Calculated properties

At the DFT (PBEsol) level, BaSrSn in P4/nmm, tetragonal (lattice parameters set to BaCaSn values) shows a DOS near EF (about ±0.2 eV) of 0.085 states/eV per atom.
According to hybrid DFT (HSE06), ScTiP₂ in R3̄m, rhombohedral has a DOS near EF (about ±0.2 eV) of 0.425 states/eV per atom and an average vF of 5.391 10⁵ m/s.
At the mBEEF level, Zr₂V₃Ir in R3̄m, rhombohedral shows a DOS near EF (about ±0.2 eV) of 0.638 states/eV per atom.
According to DFT (LDA), Co₂IrSi₃ in P4/mmm, tetragonal (lattice parameters set to Ru₂IrSi₃ values) has a DOS near EF (about ±0.2 eV) of 0.794 states/eV per atom and a maximum site-projected spin moment of 0.000 Bohr magnetons.
At the DFT (LDA) level, ordered PtGe₀.₅Si₀.₅ in Cm, monoclinic (lattice parameters set to Sn₂GeSi values) shows a DOS near EF (about ±0.2 eV) of 0.418 states/eV per atom.
According to DFT (r2SCAN), Mo₂Al in I4/mcm, tetragonal has a DOS near EF (about ±0.2 eV) of 0.692 states/eV per atom, a directionally averaged bare plasma frequency of 3.866 eV, an intraband plasma energy for polarisation parallel to the basal plane of 3.114 eV, an intraband plasma energy for polarisation parallel to the c axis of 5.044 eV, a ⟨ρλ⟩ (orientational average) of 12.49 10⁻¹⁶ Ω m² and an in-plane ρλ product of 17.92 10⁻¹⁶ Ω m².
At the TM level, InGaAsSb in P21/m (on the lattice of InGaPSb) shows a DOS near EF (about ±0.2 eV) of 0.369 states/eV per atom.
According to BEEF-vdW, Hf₂SnS₄TeSe in Cm, monoclinic (+1.12% shear, axes [100] and [010]) has a DOS near EF (about ±0.2 eV) of 0.225 states/eV per atom, a strain energy Es of 0.084 meV/atom and a shear stress τ of 0.086 GPa.
According to DFT (r2SCAN), AgLa₂Zn₃Al₄ in P4̄m2, tetragonal has a DOS near EF (about ±0.2 eV) of 0.326 states/eV per atom.
At the DFT (LDA) level, WZr₂TiN₂ in Amm2, orthorhombic shows a DOS near EF (about ±0.2 eV) of 0.588 states/eV per atom.
According to DFT (r2SCAN), germanium diselenide in I4/mcm, tetragonal (lattice parameters set to PbSe₂ values) has a DOS near EF (about ±0.2 eV) of 0.071 states/eV per atom.
At the r2SCAN+SOC level, SRO in I4/mcm, tetragonal shows a DOS near EF (about ±0.2 eV) of 0.254 states/eV per atom, a maximum site-projected spin moment of 1.423 Bohr magnetons and a largest orbital moment magnitude on any atom of 0.031 Bohr magnetons. When SrRuO3 (Pnma) is measured, the ordered moment is 1.4 μB (for Ru, at a low temperature, by neutron diffraction, on a powder).
At the r2SCAN+rVV10 level, Nb₅Ru in P4/mmm, tetragonal (uniaxially strained by -0.8% along [100]) shows a DOS near EF (about ±0.2 eV) of 0.755 states/eV per atom.
At the hybrid DFT (HSE06) level, Hf₃Co₂In₃ in P6̄2m, hexagonal shows a DOS near EF (about ±0.2 eV) of 0.325 states/eV per atom.
According to DFT (PBEsol), ZrMoSi₂ in P2₁/m, monoclinic (lattice parameters set to ZrTiSi₂ values) has a DOS near EF (about ±0.2 eV) of 0.708 states/eV per atom.
At the r2SCAN+SOC level, ScAgCuIn in F4̄3m, cubic ((001) plane strained biaxially by -2%) shows a DOS near EF (about ±0.2 eV) of 0.357 states/eV per atom, an average vF of 6.126 10⁵ m/s, a strain energy Es of 3.346 meV/atom and a half-trace of the in-plane stress tensor (compression negative) of -1.430 GPa.